Formula, Symmetry, Case, Method, Computed G0W0 band gap to which the spectrum is shifted [eV], observed
Fe2TiSi, Fm-3m, "gap: G0W0, wavelength: 589, thickness: 500", G₀W₀@r2SCAN, 0.88, "Fe2TiSi (full Heusler L2_1, Fm-3m): band gap 0.4 eV (film, 300 K, optical absorption)"
ordered Mg0.5Zn0.5Al2O4, No. 166, "gap: G0W0, wavelength: 193, thickness: 500", G₀W₀@r2SCAN, 7.62, -